formula	symmetry	system	theory	result	experiment
Ti2LaNaO6	P4/mmm	-	PBEsol	lattice constant a 3.851 Å; lattice constant c 7.793 Å; density 5.082 g/cm³; mean distance to the nearest neighbour 2.077 Å; mean distance from Ti to its 6 nearest neighbours 1.940 Å	-
Bi3N4	-	2D form, two layers, parallel, N over a deeper N	PBE+D3(BJ)	lattice constant a 3.514 Å; mean distance to the nearest neighbour 2.314 Å; height between the outermost atoms 18.55 Å; spacing of the two layers' centres 10.46 Å	-
GaAlN2	I-42d	-	PBE	lattice constant a 4.475 Å; lattice constant c 8.958 Å; density 4.618 g/cm³; mean distance to the nearest neighbour 1.921 Å; mean distance from Ga to its 4 nearest neighbours 1.974 Å	-
PbAl2GeI2	-	2D form	PBE+D3(BJ)	lattice constant a 3.997 Å; mean distance to the nearest neighbour 2.831 Å; height between the outermost atoms 8.650 Å	-
PtSSe	-	2D form, two layers, turned 180°, Se over S	PBE+D3(BJ)	lattice constant a 3.619 Å; mean distance to the nearest neighbour 2.442 Å; height between the outermost atoms 8.695 Å; spacing of the two layers' centres 6.122 Å	-
WHfO4	P2_1	-	PBE	lattice constant a 5.080 Å; lattice constant b 5.043 Å; lattice constant c 5.326 Å; density 10.62 g/cm³; mean distance to the nearest neighbour 2.068 Å; β of the conventional cell 102.2 °	-
Ti2TaAlC2	P63/mmc	-	PBEsol	lattice constant a 3.090 Å; lattice constant c 18.52 Å; density 7.106 g/cm³; mean distance to the nearest neighbour 2.235 Å; mean distance from Al to its 12 nearest neighbours 2.972 Å	-
SnSb2Te4	-	2D form, two layers, parallel, Te over Sb	rVV10	lattice constant a 4.407 Å; mean distance to the nearest neighbour 3.114 Å; height between the outermost atoms 25.67 Å; spacing of the two layers' centres 14.38 Å	-
halite (NaCl)	-	-	PBEsol	lattice constant a 5.602 Å; density 2.208 g/cm³; mean distance to the nearest neighbour 2.801 Å; mean distance from Na to its 6 nearest neighbours 2.801 Å	a = 5.64 Å (298 K), density = 2.16 g/cm³ (face-centred cubic)
VTe2	-	2D form, two layers, parallel, Te over Te	rev-vdW-DF2	lattice constant a 3.574 Å; mean distance to the nearest neighbour 2.707 Å; height between the outermost atoms 11.07 Å; spacing of the two layers' centres 7.561 Å	-
Ga4SbAs3	P3m1	-	r2SCAN	lattice constant a 4.080 Å; lattice constant c 13.47 Å; density 5.350 g/cm³; mean distance to the nearest neighbour 2.480 Å; mean distance from Ga to its 4 nearest neighbours 2.509 Å	-
Cd2PCl	-	2D form, two layers, turned 180°, Cd over Cl	PBE+D3(BJ)	lattice constant a 4.307 Å; mean distance to the nearest neighbour 2.547 Å; height between the outermost atoms 10.73 Å; spacing of the two layers' centres 6.926 Å	-
ZrSSe	-	2D form	PBE+D3(BJ)	lattice constant a 3.696 Å; mean distance to the nearest neighbour 2.600 Å; height between the outermost atoms 3.048 Å	-
MnS2	-	2D form, two layers, parallel, S over S	PBE+D3(BJ)	lattice constant a 3.284 Å; mean distance to the nearest neighbour 2.320 Å; height between the outermost atoms 8.813 Å; spacing of the two layers' centres 6.134 Å	-
MoSe2	-	2D form	PBE+D3(BJ)	lattice constant a 3.280 Å; mean distance to the nearest neighbour 2.529 Å; height between the outermost atoms 3.352 Å	-
MoS2	-	sheet, two layers, parallel, S over Mo	PBE+D3(BJ)	lattice constant a 3.152 Å; mean distance to the nearest neighbour 2.401 Å; height between the outermost atoms 9.158 Å; spacing of the two layers' centres 6.024 Å	-
MoSTe	-	2D form	PBE+D3(BJ)	lattice constant a 3.321 Å; mean distance to the nearest neighbour 2.517 Å; height between the outermost atoms 3.389 Å	-
CdCl2	-	2D form, two layers, parallel, Cl over Cd	r²SCAN+D3(BJ)	lattice constant a 3.831 Å; mean distance to the nearest neighbour 2.643 Å; height between the outermost atoms 8.786 Å; spacing of the two layers' centres 5.887 Å	-
GeGaSbTe4	-	2D form, two layers, turned 180°, Te over Ga	rVV10	lattice constant a 4.155 Å; mean distance to the nearest neighbour 2.910 Å; height between the outermost atoms 25.28 Å; spacing of the two layers' centres 14.16 Å	-
Bi2Se2Te	-	2D form, two layers, turned 180°, Se over Te	PBE+D3(BJ)	lattice constant a 4.204 Å; mean distance to the nearest neighbour 2.940 Å; height between the outermost atoms 17.18 Å; spacing of the two layers' centres 9.879 Å	-
ZrSeTe	-	sheet, two layers, turned 180°, Se over Se	PBE+D3(BJ)	lattice constant a 3.819 Å; mean distance to the nearest neighbour 2.754 Å; height between the outermost atoms 9.933 Å; spacing of the two layers' centres 6.516 Å	-
CoCl2	-	2D form, two layers, turned 180°, Cl over a deeper Cl	rev-vdW-DF2	lattice constant a 3.475 Å; mean distance to the nearest neighbour 2.415 Å; height between the outermost atoms 8.438 Å; spacing of the two layers' centres 5.747 Å	-
Co2FeMn	Immm	-	PBE	lattice constant a 2.828 Å; lattice constant b 4.065 Å; lattice constant c 8.041 Å; density 8.214 g/cm³; mean distance to the nearest neighbour 2.445 Å; mean distance from Co to its 8 nearest neighbours 2.467 Å	-
BiSbTe3	-	2D form, two layers, parallel, Te over Sb	PBE+D3(BJ)	lattice constant a 4.291 Å; mean distance to the nearest neighbour 3.053 Å; height between the outermost atoms 17.93 Å; spacing of the two layers' centres 10.44 Å	-
GaCBr	-	2D form, two layers, parallel, Br over Br	PBE+D3(BJ)	lattice constant a 3.409 Å; mean distance to the nearest neighbour 2.073 Å; height between the outermost atoms 17.56 Å; spacing of the two layers' centres 10.62 Å	-
Pt2GeSi	Pmc2_1	-	r2SCAN	lattice constant a 3.661 Å; lattice constant b 6.051 Å; lattice constant c 5.703 Å; density 12.90 g/cm³; mean distance to the nearest neighbour 2.432 Å; mean distance from Pt to its 10 nearest neighbours 2.719 Å	-
SnS2	-	2D form, two layers, turned 180°, S over S	PBE+D3(BJ)	lattice constant a 3.654 Å; mean distance to the nearest neighbour 2.579 Å; height between the outermost atoms 9.581 Å; spacing of the two layers' centres 6.613 Å	-
AlGaAs2	Pmc2_1	-	PBEsol	lattice constant a 4.016 Å; lattice constant b 6.938 Å; lattice constant c 6.601 Å; density 4.452 g/cm³; mean distance to the nearest neighbour 2.457 Å; mean distance from Ga to its 4 nearest neighbours 2.466 Å	-
B-α SnCsI3	-	-	PBE	lattice constant a 6.304 Å; density 4.190 g/cm³; mean distance to the nearest neighbour 3.413 Å; mean distance from Cs to its 12 nearest neighbours 4.458 Å	a = 6.219 Å (α, cubic perovskite, high-temperature phase, stable above 426 K)
TiS2	-	sheet, two layers, parallel, S over Ti	PBE+D3(BJ)	lattice constant a 3.365 Å; mean distance to the nearest neighbour 2.414 Å; height between the outermost atoms 8.692 Å; spacing of the two layers' centres 5.821 Å	-
ScSbSeTe2	-	sheet	PBE+D3(BJ)	lattice constant a 4.089 Å; mean distance to the nearest neighbour 2.848 Å; height between the outermost atoms 7.001 Å	-
TiTe2	-	2D form, two layers, parallel, Te over a deeper Te	PBE+D3(BJ)	lattice constant a 3.673 Å; mean distance to the nearest neighbour 2.749 Å; height between the outermost atoms 9.975 Å; spacing of the two layers' centres 6.456 Å	-